First-principles data

Q: What does DFT-r2SCAN give for CuNbO3 in P-1?
A: The Debye velocity v<sub>D</sub> is 2.34 km/s, the max. P-wave velocity V<sub>P</sub> over all directions is 7.26 km/s, the lowest elastic wave velocity along any direction is 1.23 km/s, the acoustic impedance Z (polycrystal) is 22.5 MRayl and the Cahill–Watson–Pohl κ<sub>L</sub>,min at T = 300 K is 0.80 W/mK.

Task: estimate the r2SCAN+rVV10 result for CuBaAs in P6<sub>3</sub>/mmc.
Answer: Debye velocity v<sub>D</sub> 2.78 km/s, max. P-wave velocity V<sub>P</sub> over all directions 4.43 km/s, lowest elastic wave velocity along any direction 2.40 km/s, acoustic impedance Z (polycrystal) 26.4 MRayl and Cahill–Watson–Pohl κ<sub>L</sub>,min at T = 300 K 0.58 W/mK

When Al2SiO5 (Pnma) is measured, the mean speed of sound is 5.927 km/s (measured elastic constants).
Q: What does DFT-r2SCAN give for sillimanite (Al<sub>2</sub>SiO<sub>5</sub>)?
A: The Debye velocity v<sub>D</sub> is 5.95 km/s, the max. P-wave velocity V<sub>P</sub> over all directions is 11.34 km/s, the lowest elastic wave velocity along any direction is 4.70 km/s, the acoustic impedance Z (polycrystal) is 31.1 MRayl and the Cahill–Watson–Pohl κ<sub>L</sub>,min at T = 300 K is 1.59 W/mK.

Q: What does DFT-r2SCAN give for TcMo<sub>3</sub>V<sub>4</sub> in I4/mmm (remark: metallic, and in good metals electrons carry most of the heat)?
A: The Debye velocity v<sub>D</sub> is 3.55 km/s, the max. P-wave velocity V<sub>P</sub> over all directions is 7.10 km/s, the lowest elastic wave velocity along any direction is 2.72 km/s, the acoustic impedance Z (polycrystal) is 56.3 MRayl and the Cahill–Watson–Pohl κ<sub>L</sub>,min at T = 300 K is 1.04 W/mK.

Task: estimate the DFT-r2SCAN result for ordered In<sub>0.8</sub>Al<sub>0.2</sub>N in Cm.
Answer: Debye velocity v<sub>D</sub> 3.56 km/s, max. P-wave velocity V<sub>P</sub> over all directions 6.50 km/s, lowest elastic wave velocity along any direction 2.62 km/s, acoustic impedance Z (polycrystal) 39.2 MRayl and Cahill–Watson–Pohl κ<sub>L</sub>,min at T = 300 K 1.01 W/mK

Q: What does r2SCAN+rVV10 give for SbAs<sub>3</sub>O<sub>6</sub> in P2<sub>1</sub>2<sub>1</sub>2<sub>1</sub>?
A: The Debye velocity v<sub>D</sub> is 2.21 km/s, the max. P-wave velocity V<sub>P</sub> over all directions is 5.06 km/s, the lowest elastic wave velocity along any direction is 1.58 km/s, the acoustic impedance Z (polycrystal) is 16.4 MRayl and the Cahill–Watson–Pohl κ<sub>L</sub>,min at T = 300 K is 0.66 W/mK.

Task: estimate the DFT-r2SCAN result for Hf<sub>5</sub>Lu<sub>7</sub>K<sub>6</sub>CsO<sub>24</sub> in C2/m.
Answer: Debye velocity v<sub>D</sub> 1.76 km/s, max. P-wave velocity V<sub>P</sub> over all directions 5.92 km/s, lowest elastic wave velocity along any direction 0.83 km/s, acoustic impedance Z (polycrystal) 24.8 MRayl and Cahill–Watson–Pohl κ<sub>L</sub>,min at T = 300 K 0.64 W/mK

Q: What does DFT-r2SCAN give for Mo<sub>11</sub>Hf<sub>3</sub>Y<sub>68</sub>La<sub>2</sub>O<sub>144</sub> in P1?
A: The Debye velocity v<sub>D</sub> is 3.94 km/s, the max. P-wave velocity V<sub>P</sub> over all directions is 6.99 km/s, the lowest elastic wave velocity along any direction is 3.08 km/s, the acoustic impedance Z (polycrystal) is 36.7 MRayl and the Cahill–Watson–Pohl κ<sub>L</sub>,min at T = 300 K is 1.12 W/mK.

Q: What does DFT-r2SCAN give for Y<sub>7</sub>Li<sub>3</sub>Ge<sub>2</sub>S<sub>8</sub> in P1?
A: The Debye velocity v<sub>D</sub> is 3.52 km/s, the max. P-wave velocity V<sub>P</sub> over all directions is 5.61 km/s, the lowest elastic wave velocity along any direction is 2.98 km/s, the acoustic impedance Z (polycrystal) is 20.9 MRayl and the Cahill–Watson–Pohl κ<sub>L</sub>,min at T = 300 K is 0.75 W/mK.

Q: What does r2SCAN+rVV10 give for MgCs<sub>2</sub>S<sub>3</sub> in P-1?
A: The Debye velocity v<sub>D</sub> is 1.67 km/s, the max. P-wave velocity V<sub>P</sub> over all directions is 3.75 km/s, the lowest elastic wave velocity along any direction is 0.94 km/s, the acoustic impedance Z (polycrystal) is 9.9 MRayl and the Cahill–Watson–Pohl κ<sub>L</sub>,min at T = 300 K is 0.33 W/mK.

Q: What does r2SCAN+U give for Co<sub>8</sub>OsO<sub>32</sub>S<sub>7</sub> in Pm?
A: The Debye velocity v<sub>D</sub> is 3.46 km/s, the max. P-wave velocity V<sub>P</sub> over all directions is 7.00 km/s, the lowest elastic wave velocity along any direction is 2.87 km/s, the acoustic impedance Z (polycrystal) is 23.8 MRayl and the Cahill–Watson–Pohl κ<sub>L</sub>,min at T = 300 K is 1.12 W/mK.

Q: What does DFT-r2SCAN give for zirconia in P2<sub>1</sub>/m?
A: The Debye velocity v<sub>D</sub> is 3.49 km/s, the max. P-wave velocity V<sub>P</sub> over all directions is 7.03 km/s, the lowest elastic wave velocity along any direction is 2.00 km/s, the acoustic impedance Z (polycrystal) is 30.5 MRayl and the Cahill–Watson–Pohl κ<sub>L</sub>,min at T = 300 K is 1.08 W/mK.

Task: estimate the r2SCAN+rVV10 result for SbS in C2/c.
Answer: Debye velocity v<sub>D</sub> 1.24 km/s, max. P-wave velocity V<sub>P</sub> over all directions 2.84 km/s, lowest elastic wave velocity along any direction 0.65 km/s, acoustic impedance Z (polycrystal) 9.4 MRayl and Cahill–Watson–Pohl κ<sub>L</sub>,min at T = 300 K 0.26 W/mK